MgO, +2.4% biaxial strain in the (111) plane
functional: PBE
theoretical smallest direct gap: 3.967 eV
lab value: unstrained MgO (rock-salt, Fm-3m): band gap = 8.0 eV (approximate value)

Ti2CaSrO6 (I-42m, tetragonal), +1.5% shear strain between [100] and [001]
functional: vdW-DF2
theoretical smallest direct gap: 2.336 eV

SiO2 (P6222), +3% uniaxial strain along [0001]
functional: HSE06@PBE
theoretical smallest direct gap: 7.565 eV
lab value: unstrained SiO2 (P42/mnm): optical gap = 8.75 eV (single crystal, 290 K, optical absorption threshold)

CSi2O6 (C222, orthorhombic)
functional: PBE
theoretical smallest direct gap: 6.172 eV

Zn2Cd2SeTe3 (R3m, rhombohedral)
functional: HSE06
theoretical smallest direct gap: 1.295 eV

HgPbSSe (R3m, rhombohedral)
functional: PBEsol
remark: doubtful: the gap is so narrow that the bands may be crossed or inverted
theoretical smallest direct gap: 0.648 eV

Al4P2AsSb (Pm)
functional: HSEsol
theoretical smallest direct gap: 1.285 eV

AlPO4 (P21, monoclinic)
functional: HSEsol
theoretical smallest direct gap: 7.288 eV

Ti2HfPb3O9 (Pmm2, orthorhombic)
functional: HSE06
theoretical smallest direct gap: 3.580 eV

SnCs2ClI5 (I4mm, tetragonal)
functional: PBE
theoretical smallest direct gap: 0.435 eV

Bi4S3Te3 (P2/m, monoclinic)
functional: LDA (VWN)
remark: doubtful: the gap is so narrow that the bands may be crossed or inverted
theoretical smallest direct gap: 0.063 eV
lab value: Bi2Te1.5S1.5 (alloy, R-3m): band gap = 0.2 eV (ARPES at 10-80 K)

Cu8O3S (P-42m)
functional: PBE
theoretical smallest direct gap: 0.725 eV

Cu2O (Pn-3m, cubic)
functional: GW (G0W0@PBE)
theoretical smallest direct gap: 0.934 eV
lab value: band gap = 2.17 eV (cuprite)

Sr2PdO3 (Immm), -1% uniaxial strain along [001]
functional: HSE06@PBE
theoretical smallest direct gap: 2.264 eV

Ge2CO6 (C222, orthorhombic)
functional: HSE06
theoretical smallest direct gap: 5.197 eV

delafossite InCuO2 (R-3m, rhombohedral), +2% biaxial strain in the (0001) plane
functional: PBE
theoretical smallest direct gap: 0.613 eV

chalcopyrite SnZnAs2
functional: r2SCANh
theoretical smallest direct gap: 0.585 eV
lab value: band gap = 0.73 eV (chalcopyrite, 300 K)

SnSb2S2Te2, sheet, +2% biaxial strain in its plane
functional: HSE06@PBE
theoretical smallest direct gap: 0.646 eV

cubic BP, -1.2% biaxial strain in the (110) plane
functional: PBE0
theoretical smallest direct gap: 4.890 eV
lab value: BP (F-43m): smallest direct gap = 4.25 eV (film, photo- and electroreflectance)

berndtite (SnS2) (P-3m1, trigonal)
functional: rev-vdW-DF2
theoretical smallest direct gap: 1.054 eV
lab value: smallest direct gap = 2.88 eV (CdI2 type (C6), direct transition, optical absorption)

Ga2PBr (R3m, rhombohedral)
functional: PBE0@PBE
theoretical smallest direct gap: 2.640 eV

Al5Ga3As8 (P3m1, trigonal), -2.4% biaxial strain in the (11-20) plane
functional: PBE0@PBE
theoretical smallest direct gap: 2.115 eV

MoWS4, sheet, +4% biaxial strain in its plane
functional: GFN1-xTB (tight binding)
theoretical smallest direct gap: 1.271 eV

MnRh2O4 (Fd-3m), +6.75% shear strain between [001] and [110]
functional: PBE0
theoretical smallest direct gap: 3.506 eV

Al4Ga2PAs5 (P3m1, trigonal)
functional: HSE06
theoretical smallest direct gap: 1.905 eV

HfTiO4 (I-4m2)
functional: PBE
theoretical smallest direct gap: 2.469 eV

In2Te3 (Cc, monoclinic), on the lattice of Ga2Te3
functional: vdW-DF-cx
theoretical smallest direct gap: 0.226 eV
lab value: unstrained In2Te3 (F-43m): smallest direct gap = 1.14 eV (298 K)

PbCsI3 (I4/mcm, tetragonal)
functional: HSE06@PBE
theoretical smallest direct gap: 2.049 eV

Sc3InAl2N6 (Cm), +0.75% biaxial strain in the (001) plane
functional: HSEsol
theoretical smallest direct gap: 2.269 eV

YScSi2O7 (C2), +1% biaxial strain in the (001) plane
functional: PBE
theoretical smallest direct gap: 4.719 eV

SnTiSr2O6 (P4/mmm, tetragonal)
functional: PBEsol+U
theoretical smallest direct gap: 2.803 eV

Ga3InO6 (Cm, monoclinic), +2.4% uniaxial strain along [001]
functional: HSE06@PBE
theoretical smallest direct gap: 3.275 eV
lab value: In0.5Ga1.5O3 (alloy, monoclinic beta-Ga2O3 type (dominant), C2/m): band gap = 4.55 eV (film)